Simulation summary

HSEsol gives Bi_{Te} (site 4 of 6) in BeHg2Te3 (P3m1, No. 156) (1 of 24 replaced) (remark: doubtful) a net spin moment of the cell of 0.000 μB and a largest spin moment on one atom of 0.000 μB.
PBEsol predicts that Cu2HgSnSeTe3 (Cm, No. 8) has a density of states within about 0.4 eV of the Fermi level of 0.147 states/eV per atom.
HISS predicts that the BaScAuS3 (010) surface (P21/m, No. 11) (7.8-Å-thick slab) has an electron affinity of 2.93 eV.
PBEsol predicts that Te substituting for Bi in Sr3Bi2 (R-3) (8.33% Te) has a net spin moment of the cell of 1 μB and a largest spin moment on one atom of 0.045 μB.
PBEsol gives the (11-20) surface of ZnAlAsS (R3m) (3.9 Å film) a surface energy of 0.52 J/m².
r2SCAN gives the TiIrAu (100) surface (C2/m, No. 12) (8.7-Å-thick slab) a work function of 4.77 eV.
r2SCAN gives Si_{As} in NaMgAsO4 (I-4, No. 82) (1 of 5 replaced) a net spin moment of the cell of 1 μB and a largest spin moment on one atom of 0.211 μB.
r²SCAN+SOC predicts that V_{Hf}^0 in CaHfCu4Al2 (P-6m2, No. 187) (32-atom cell, μi = μi(pure element)) (remark: doubtful: it includes the strain energy of another functional's geometry) has a formation energy of 2.30 eV.
r2SCAN gives Ti5Co6Cu (Immm, No. 71) a calculated band gap of 0.00 eV.
MACE-MPA-0 (machine-learned potential) gives Hf2TiZrO8 (I-4, No. 82) (remark: doubtful: the cell and its end members may not have kept one structure) an energy of mixing from Hf3ZrO8 and Ti3ZrO8 in the I-42m structure of -33.95 meV/atom.
r²SCAN+SOC gives the Pd2Au2Al (101) surface (I4/mmm, No. 139) (8.6-Å-thick slab) (remark: doubtful: it includes the strain energy of another functional's geometry) a surface energy of 1.54 J/m².
r2SCAN predicts that Ru3Ir (P-6m2, No. 187) has a volume of 13.7 Å³ per atom.
HSE06 predicts that V_{Te}^0 (next to 3 Hf) in a sheet of Hf2PtSe4Te2 (27-atom host supercell) (remark: doubtful) has an ionization energy of 5.45 eV.
MS-PBEl predicts that the TiIrZnGa (110) surface (F-43m, No. 216) (6.5-Å-thick slab) (remark: doubtful: it includes the strain energy of another functional's geometry) has a surface energy of 1.59 J/m².
r2SCAN predicts that C_{B} (3-fold site) in Nb3B4 (C2/m, No. 12) (1 of 20 replaced) has a substitution energy of 2.33 eV.
HSE06 predicts that a neutral Rh vacancy (5-fold site) in Rh5Ge7 (I4mm) (36-atom cell) (remark: doubtful: the average over energy may be far from the value at the Fermi level itself, and can even change the other way) has a density of states within about 0.4 eV of the Fermi level of 0.339 states/eV per atom.
OFR2 predicts that Sr2FeNiO6 (Fm-3m, No. 225) has a density of states within about 0.4 eV of the Fermi level of 0.537 states/eV per atom and a largest spin moment on one atom of 2.604 μB.
mBJ predicts that KNaLa2Sn4O12 (I4/mmm, No. 139) has an electron effective mass of 0.27 electron masses.
Experimentally, CuGa0.5Cr0.5O2 (alloy, rhombohedral delafossite, R-3m) has a band gap of 2.79 eV (film, 300 K, UV-Vis transmittance). PBEsol gives Mg substituting for Cu in Cu2CrGaO4 (C2/m) (1 in 8) (remark: doubtful: the moment doesn't fit the electron count, so bands are partly filled on this k-mesh) a calculated widest gap near the Fermi level of 0.795 eV and a calculated gap between filled and empty levels of 0.000 eV.
HLE16 predicts that Ag6AsPO8 (R3) has an electron effective mass of 0.47 electron masses.
EAM (force field) gives Fe3Ni5 (R3m, No. 160) (remark: without LO-TO splitting) a highest zone-center phonon of 446 cm⁻¹.
r2SCAN predicts that the CsCuF3 (100) surface (P4/mbm, No. 127) (12.9-Å-thick slab) (remark: doubtful) has a largest spin moment on one atom of 0.772 μB.
r²SCAN+D3(BJ)-ATM gives Si_{As} (site 1 of 2) in Ga2Al2PAs3 (Fmm2, No. 42) (1 of 12 replaced) a substitution energy of 2.16 eV.
r2SCAN predicts that Cd substituting for In in Ba3InSe4Cl (I4/mcm) (1 in 4) has a calculated widest gap near the Fermi level of 2.840 eV and a calculated gap between filled and empty levels of 0.000 eV.
LDA predicts that Ge_{Bi} in Y2BiO2 (I4/mmm, No. 139) (1 of 5 replaced) has a density of states within about 0.4 eV of the Fermi level of 0.168 states/eV per atom.
rMS-RPBEl predicts that a film with its surfaces parallel to the (010) planes of VMo2 (~11 Å thick ({110} of the parent cubic lattice)) has a work function of 4.43 eV.
PBEsol predicts that the vacancy-ordered double perovskite rubidium hexachlorozirconate (111) surface (Fm-3m, No. 225) (11.7-Å-thick slab) has a surface energy of 0.06 J/m².
PBEsol gives Pt_{Ru} in SrRuIrSi2 (I-4m2, No. 119) (1 of 5 replaced) a substitution energy of -0.67 eV.
r2SCAN gives the (010) surface of HgZn2O3 (Fdd2) (10.2 Å film) a mean distance to the nearest neighbour of 1.939 Å, a distance between the film's outermost nuclei of 8.615 Å and a shortest distance between two atoms of 1.853 Å.
GFN1-xTB (tight binding) predicts that Ge substituting for C (site 6 of 6) in Si2C3 (Cm) (1 in 30) has a calculated widest gap near the Fermi level of 1.333 eV and a calculated gap between filled and empty levels of 1.333 eV.
HSE12s gives a film with its surfaces parallel to the (10-10) planes of CoAuSn4 (~8 Å thick ({211} of the parent cubic lattice)) a density of states within about 0.2 eV of the Fermi level of 0.459 states/eV per atom.
HISS gives the NiAl5 (110) surface (P4/mmm, No. 123) (5.9-Å-thick slab) (remark: doubtful) a density of states within about 0.2 eV of the Fermi level of 0.325 states/eV per atom.